Simulation summary

crystal  space group  theory  remark  magnetic moment [μB/atom]  expt.
Co1 Rh2 Sn1  I4/mmm  r²SCAN  -  0.7  saturation moment per atom 0.61 μB
Cd1 Sc2 Te5 Tl2  P3m1  HSE06  -  0.0  -
K2MgCdBr6  Pmn21  r²SCAN  -  0.0  -
HoRhSi  I41md  r²SCAN  4f moments left out  0.0  -
I2 Ir1 La2  R-3m  PBE  -  0.0  -
MnSiO2(OH)2  P42cm  PBE  -  0.0  -
Mg1 Na6 S1 Se3  P63mc  r2SCAN+rVV10  -  0.0  -
Rb2CuCl4·2H2O  P42/mnm  r2SCAN+rVV10  the magnetic order is undecided  0.1  -
As4 Ba3 Cd2  C2/m  r²SCAN  -  0.0  -
Cl8 Fe1 Os1  Immm  HSE06  -  0.0  -
K2 Se9 Ta3  Cm  r²SCAN  -  0.0  -
Ga2 Hg1 Lu1 Zr1  Cmmm  PBE  -  0.0  -
Ca1 F6 Ti1  R-3  r²SCAN  -  0.0  -
Si4 Ta3 Zr2  P21/c  r²SCAN  -  0.0  -
Ga1 Ni2 Y6  Immm  r²SCAN  -  0.0  -
C1 O3 Sr1  P21/m  PBE  -  0.0  -
MnWCl5  P2  r2SCAN+U  -  0.0  -
F6 Ti1 Zr1  R-3  r2SCAN+rVV10  -  0.2  -
In2 K1 Na1 Te4  I422  PBEsol  -  0.0  -
Ra2MgTeO6  R-3m  r²SCAN  -  0.0  -
Cr1 Mo1 O6 Sb2  R3  r²SCAN  -  0.0  -
Mn1 Sn2  I4/mcm  r2SCAN+rVV10  -  0.0  -
Co1 La2 O5 Ra1  Immm  r2SCAN+U  -  0.0  -
As2 Ba2 Zn1  Ibam  r²SCAN  -  0.0  -